Computed values

formula	symmetry	case	functional	result	experiment
PdSn2	Fm-3m	-	hybrid DFT (HSE06)	lowest optical phonon at the zone centre (negative if imaginary) 127.8 cm⁻¹	-
BaNi3	R-3m, no. 166	-1% strain applied along the [0001] axis	DFT-PBEsol	volume 18.5 Å³/atom	-
ScRhGa5	P4/mmm, no. 123	-	DFT-PBEsol	elastic constant C33 177.9 GPa; elastic constant C44 49.03 GPa; Poisson's ratio (Hill average) 0.306; longitudinal speed of sound in a polycrystal 4.818 km/s; transverse speed of sound in a polycrystal 2.546 km/s; elastic Debye temperature 332.6 K	-
PbSnSeTe	Amm2, no. 38	(010) in-plane biaxial strain of -1%	r2SCAN+rVV10	theoretical band gap 0.21 eV	-
Co2PdPt5	I4/mmm, no. 139	-	EAM (force field)	volume 13.9 Å³/atom	-
SrCaYAgSe4	P2/m, no. 10	-	r2SCAN+D3(BJ)-ATM	energy of formation -1.87 eV/atom	-
CsLi5Bi2	P3m1, no. 156	-	SG4	lowest optical phonon at the zone centre (negative if imaginary) 23.67 cm⁻¹	-
Ba4P2O	Cmce, no. 64	(001) in-plane biaxial strain of +1%	optB88-vdW	volume 32.3 Å³/atom	-
LiScAlBiO6	R3	-3% uniaxial strain along [1-100]	DFT-PBEsol	static permittivity 15.0	-
NbPt2	I4/mmm, no. 139	-	DFT (r2SCAN)	volume 16.2 Å³/atom	NbPt2 (Immm): volume 15.60 Å³/atom (diffraction)
SrLaIr4	F-43m, no. 216	-	DFT (r2SCAN)	density of states within about 0.2 eV of the Fermi level 0.954 states/eV per atom; shear modulus (Hill average) 53.36 GPa; Young's modulus (Hill average) 145.3 GPa; elastic constant C11 236.6 GPa; elastic constant C12 143.3 GPa; elastic constant C44 58.40 GPa	-
Ge3CO8	C2, no. 5	-	DFT (r2SCAN)	shear modulus (Hill average) 19.11 GPa; Young's modulus (Hill average) 50.65 GPa; Poisson's ratio (Hill average) 0.325; longitudinal speed of sound in a polycrystal 4.756 km/s; transverse speed of sound in a polycrystal 2.420 km/s	-